Ti5Al11 (space group I-4m2, no. 119), (1 1 8) surface by RPBE => adsorption energy of N by RPBE -1.68 eV
Sr2MnGaO5 (space group Ima2) by r2SCAN meta-GGA => largest atomic moment 3.14 μB, magnetisation 0.00 T, lead of parallel spins over the best other order -54 meV per magnetic atom; vs lab value: ordered moment = 3.16 μB (for Mn, neutron powder diffraction)